Calculations on Ti3WAl2 [P-3m1] with DFT-r2SCAN yield a formation energy from the elements of -0.4 eV atom⁻¹.
Calculations on Dy2O3 [P-3m1] with DFT-r2SCAN yield a density of 9.22 g/cc. As measured, Dy2O3 (bcc, Ia-3) has a density of 8.15 g/cm³.
With r2SCAN+rVV10, we obtain for Th4Ge3Bi [R-3m] a density of 9.57 g/cc, a formation energy ΔE_cp relative to the most competing phases of -13 meV/atom, an atomisation energy per atom of 5.93 eV atom⁻¹ and a density of states at the Fermi level of 0.25 per eV per atom.
With DFT-r2SCAN, we obtain for rhombohedral La2NiGeO6 [R-3] a maximum local magnetic moment of 1.64 Bohr magnetons, a net magnetization of 0.00 T and a FM stabilisation energy against the most favourable competing order of -15 meV per magnetic atom.
Calculations on monoclinic PbSe2O5 [P21/c] with r2SCAN+rVV10 yield a density of 6.05 g/cc, a formation energy ΔE_cp relative to the most competing phases of -18 meV/atom and an atomisation energy per atom of 3.87 eV atom⁻¹. In the lab, PbSe2O5 (monoclinic) shows a density of 5.93 g/cm³ (X-ray diffraction).
Calculations on trigonal BaCa2O3 [P-3m1] with a hybrid's calculation of manganese's light (HSE06 ΔSCF on r2SCAN+U's structure, scaled to measurement) yield a Mn²⁺ emission energy of 1.87 eV.
Calculations on Y3InAs2Te2 [R-3m] with DFT-r2SCAN yield a density of 5.61 g/cc, a formation energy ΔE_cp relative to the most competing phases of 44 meV/atom, an atomisation energy per atom of 4.58 eV atom⁻¹ and a density of states at the Fermi level of 0.11 per eV per atom.
Calculations on an orthorhombic Zr2AlSi3(001) slab [Amm2] with DFT-r2SCAN yield an E_surf of 1.5 J m-2.
Calculations on a monoclinic In3SbSe3(010) slab [Pm] with r2SCAN+rVV10 yield an E_surf of 0.4 J m-2.
With DFT-r2SCAN, we obtain for Y17Zr20N40 [R-3m] a modulus of rigidity of 106 GPa and a Young's modulus of 264 GPa.
Calculations on hexagonal Rb5NaAl3O3(BO3)3 [P-6] with DFT-HSE06 yield a calculated band-gap energy of 4.3 eV.
With DFT-r2SCAN, we obtain for a tetragonal CsCa3O(103) slab [P4/nmm] (remark: perhaps lowered by a distortion) an E_surf of 0.1 J m-2.